First-principles data

Compound  Space group  Case  expt.  Method  Result
ISbZn  P2$_{1}$/m  -  -  HSE06+D3(BJ)  median energy of the optical transitions 4.608 eV
CdMg$_{2}$Se$_{4}$Zn  Cm  (010) surface, 6.3 Å film  -  HISS  electron affinity 3.23 eV
WMoSe4  R3m  -  Mo0.5W0.5Se2 (monolayer, P63/mmc): optical gap 1.57 eV (monolayer, 300 K, photoluminescence)  HSE06  computed widest gap near the Fermi level 1.425 eV; computed gap between filled and empty levels 1.425 eV
CrHfN  P4/nmm  point defect $\mathrm{Fe_{Cr}}$, 1 in 8  -  MACE-MPA-0 (machine-learned potential)  substitution energy 0.46 eV